According to MACE-MPA-0 (machine-learned potential), CsKTe [R-3m] (remark: without LO-TO splitting) has a top zone-centre optical mode of 107 1/cm.

In experiments on unstrained Ti2Pd (I4/mmm), the volume is 16.00 Å³/atom (diffraction). At the r2SCAN meta-GGA level, MoSi2-type Ti2Pd [I4/mmm] (-0.75% biaxial strain in the (110) plane) shows a cell volume per atom of 15.8 Å^3/atom.

At the DFT (PBEsol) level, MgAg2SiTe4 [I-42m] (-1% equibiaxial strain in (100)) shows a calculated smallest direct gap of 0.535 eV.

According to r2SCAN+D3(BJ), TiSn2S3Se3 [P3m1] has a lowest zone-center optical phonon frequency (negative if imaginary) of 20.16 1/cm.

According to rVV10, ZrS2Br2 [C2/m] (-1% equibiaxial strain in (001)) has a ΔE vs. the undeformed cell of 1.360 meV atom⁻¹ and a mean in-plane stress σ_∥ (positive = tensile) of -0.832 GPa.

At the HSE06+D3(BJ) level, W2Mo2S7Se [P3m1] (-1.5% equibiaxial strain in (0001)) shows a calculated VBM–CBM gap of 1.12 eV.

At the TPSS level, Bi2O2Te [I4/mmm] (-0.8% equibiaxial strain in (001)) shows a mean density of states in a window of roughly ±0.2 eV centred on E_F of 0.058 states/eV per atom, a ΔE vs. the undeformed cell of 1.443 meV atom⁻¹ and a mean in-plane stress σ_∥ (positive = tensile) of -1.377 GPa.

According to DFT (PBEsol), BaSr3Ag4In4 [Pm] has a bulk modulus of 44 GPa.

At the r2SCAN meta-GGA level, BaMg7O8 [P-6m2] shows a crystallographic density D_x of 4.074 g/cm³, a mean nearest-neighbour distance of 2.141 angstrom, a lattice constant a of 6.155 angstrom, a lattice parameter c of 5.409 angstrom, an average distance d_avg from Ba to the 6 nearest atoms of 2.416 angstrom and an average distance d_avg from Mg to the 6 nearest atoms of 2.210 angstrom.

At the r2SCAN meta-GGA level, Y6InGa2P3 [C2/m] shows a cell volume per atom of 25.0 Å^3/atom.

In experiments on Sr2PbO4 (Pbam), the volume is 15.47 Å³/atom (diffraction). At the r2SCAN meta-GGA level, Sr2PbO4 [I4/mmm] shows a cell volume per atom of 16.2 Å^3/atom.

At the DFT (PBEsol) level, CsKAuAs [Ama2] (remark: doubtful) shows a static dielectric constant of 14.2.

At the r2SCAN+SOC level, Hf2MoSiC4 [P3m1] (+2.25% uniaxial strain parallel to [1-100]) shows a mean density of states in a window of roughly ±0.2 eV centred on E_F of 0.277 states/eV per atom.

At the r2SCAN meta-GGA level, Sr2GeSiN4 [I-4] shows a crystallographic density D_x of 5.026 g/cm³, a mean nearest-neighbour distance of 1.983 angstrom, a lattice constant a of 5.536 angstrom, a lattice parameter c of 7.157 angstrom and an average Sr-site bond length (4 nearest neighbors) of 2.598 angstrom.

According to r2SCAN meta-GGA, NaBaAlH6 [F-43m] has a crystallographic density D_x of 2.825 g/cm³, a mean nearest-neighbour distance of 1.960 angstrom, a lattice constant a of 7.689 angstrom and an average Ba-site bond length (12 nearest neighbors) of 2.724 angstrom.

At the r2SCAN meta-GGA level, In2Ge2ScGaSe6 [C2] shows a lowest zone-center optical phonon frequency (negative if imaginary) of -93.31 1/cm.

At the r2SCAN meta-GGA level, Ir2CoAl3 [P-3m1] shows a room-temperature resistivity of 4.1 μΩ cm.

According to HSE06 hybrid DFT, MnCoNiCd [F-43m] has an E_f of -0.06 eV per atom.

According to r2SCAN+rVV10, InSbGeTe4 [R3m] (-2% equibiaxial strain in (0001)) has a ΔE vs. the undeformed cell of 6.535 meV atom⁻¹ and a mean in-plane stress σ_∥ (positive = tensile) of -1.782 GPa.

According to M06-SX, MgPb2Sn2S5 [Imm2] (on the lattice of MgPb2Sn2Se5) (remark: doubtful: the cells may differ in a second way, such as a distortion that only some of them made, so their differences needn't come from the stated change) has a calculated smallest direct gap of 1.345 eV.

According to HSE06 hybrid DFT, BaSrBiVO6 [R3] (remark: without LO-TO splitting) has a top zone-centre optical mode of 811 1/cm.

At the PET-OMat-S (machine-learned potential) level, HfAuSn [F-43m] shows a lowest zone-center optical phonon frequency (negative if imaginary) of 117.5 1/cm.

According to optPBE-vdW, Ba6PtAg [Amm2] has a mean density of states in a window of roughly ±0.2 eV centred on E_F of 1.117 states/eV per atom.

According to r2SCAN meta-GGA, Ta5Pt [C2/m] (-0.75% biaxial strain in the (100) plane) has a lowest zone-center optical phonon frequency (negative if imaginary) of 102.0 1/cm.